Simulation summary

* MgZnAsI (space group R-3m): PET-OMat-S+D3(BJ) (machine-learned potential) bulk modulus B_0 29 GPa
* Cd3Zn3SeTe5 (space group P3m1), uniaxial strain ∥ [0001]: +3%: PET-MAD-S 1.6+D3(BJ) (machine-learned potential) elastic strain energy 6.058 meV per atom, uniaxial stress σ (positive in tension) 2.174 GPa
* CsMgSb (space group P4/nmm): DFT-PBEsol lowest zone-centre optic mode frequency (negative when imaginary) 52.19 cm⁻¹
* Sc4GaAlN6 (space group Amm2): TM formation energy per atom -1.5 eV/atom
* NbRhSi (space group F-43m): PBEsol on HSE06 bands with spin–orbit coupling orientation-averaged electron mobility at 300 K 1084 cm² V⁻¹ s⁻¹, orientation-averaged mobility of holes at 300 K 358.1 cm² V⁻¹ s⁻¹
* Mg6NPSb2 (space group Fm-3m), lattice parameters set to Mg6NPBi2 values: DFT-HSE06 calculated minimum direct band gap 1.234 eV
* TiIn3 (space group I4/mmm): DFT-PBEsol ρ(300 K) 16 μΩ-cm
* Co2Al2Si (space group P-3m1), ε = +2% along [0001], all other strain components zero: MACE-MPA-0 (machine-learned potential) (remark: without LO-TO splitting) highest phonon wavenumber at q = 0 (without LO–TO splitting) 334 cm⁻¹
* Pd7Au (space group Fm-3m): DFT-HSE06 density of electronic states g(E) within roughly 0.2 eV on either side of the Fermi level 1.490 states/eV per atom
* CsKAsH (space group P3m1): DFT-r2SCAN formation energy per atom -0.4 eV/atom
* TiNbSi4C6 (space group Pmm2): DFT (LDA) density of electronic states g(E) within roughly 0.4 eV on either side of the Fermi level 0.219 states/eV per atom
* Ag2HfI6 (space group R-3), lattice parameters set to Na2HfI6 values: r2SCAN+D3(BJ) ⟨d_NN⟩ 2.916 angstrom, ⟨d_NN⟩ (Ag site, 6-fold coordination) 3.101 angstrom
* TiSnTaSe6 (space group P3m1): rVV10 density of electronic states g(E) within roughly 0.2 eV on either side of the Fermi level 0.385 states/eV per atom, Voigt–Reuss–Hill shear modulus 21.40 GPa, modulus of elasticity (Hill average) 54.17 GPa, C11 109.2 GPa, C12 28.88 GPa, C13 15.45 GPa
* Sr3PdAs4 (space group Immm): SCAN (remark: doubtful: it includes the strain energy of another functional's geometry) formation energy per atom -1.0 eV/atom
* Cu2ZrP2 (space group P-3m1), uniaxial strain ∥ [0001]: +3%: MS-PBEl volume 16 A^3/atom
* CsRbAuCl (space group F-43m): DFT (LDA) (remark: doubtful: it includes the strain energy of another functional's geometry) formation energy per atom -1.1 eV/atom
* Cu3NbSe3Te (space group R3m): DFT-HSE06 calculated energy gap 1.9 eV
* cesium bifluoride (CsHF2) (space group R-3m): DFT-PBEsol calculated minimum direct band gap 6.664 eV
* Al2Ge2O7 (space group C2/m): DFT (LDA) (remark: doubtful: it includes the strain energy of another functional's geometry) formation energy per atom -2.5 eV/atom
* KNi2Se2 (space group I4/mmm), P = 8 GPa: DFT (LDA) volume 16 A^3/atom; vs observed: KNi2Se2 (I4/mmm) at ambient pressure: volume = 20.49 Å³/atom (diffraction)
* ScLiZnAl (space group F-43m): DFT-r2SCAN density of electronic states g(E) within roughly 0.2 eV on either side of the Fermi level 0.354 states/eV per atom, Fermi-surface average of v_F 6.188 10⁵ m/s, unscreened plasma energy averaged over polarisation directions 4.695 eV, directionally averaged resistivity–mean free path product 13.53 10⁻¹⁶ Ω m²
* PtTeClF (space group P-1): rVV10 formation energy per atom -1.0 eV/atom
* indium monosulfide (InS) (space group Pnnm), +1% isotropic strain within the (001) plane: DFT-r2SCAN low-frequency dielectric constant 14
* CsKSe (space group P4/nmm): DFT-PBEsol volume 38 A^3/atom
* CaGa2Se4 (space group I422): DFT-PBEsol (remark: without LO-TO splitting) highest phonon wavenumber at q = 0 (without LO–TO splitting) 286 cm⁻¹
* KZn4P2As (space group P4/mmm): DFT-HSE06 volumetric mass density 4.275 g/cm³, ⟨d_NN⟩ 2.591 angstrom, unit cell dimension a 4.092 angstrom, cell parameter along the c axis 10.15 angstrom, ⟨d_NN⟩ (K site, 20-fold coordination) 3.841 angstrom
* Al2CS (space group P-4m2): AK13 m_e* 0.31 m_e
* Hf2PdIn (space group P4/mmm), lattice parameters set to Hf2CuIn values: WC density of electronic states g(E) within roughly 0.2 eV on either side of the Fermi level 0.754 states/eV per atom, Fermi-surface average of v_F 3.951 10⁵ m/s
* CoPb2 (space group I4/mcm): PET-OMat-S (machine-learned potential) volume 22 A^3/atom
* Sn2PbGeSe2Te2 (space group Pm): DFT (LDA) volume 28 A^3/atom
* Hf4AsGeN2 (space group P-6m2): DFT-PBEsol bulk modulus B_0 187 GPa
* CuGa3As2Te2 (space group P-4m2): PET-MAD-S 1.6 (machine-learned potential) (remark: without LO-TO splitting) highest phonon wavenumber at q = 0 (without LO–TO splitting) 256 cm⁻¹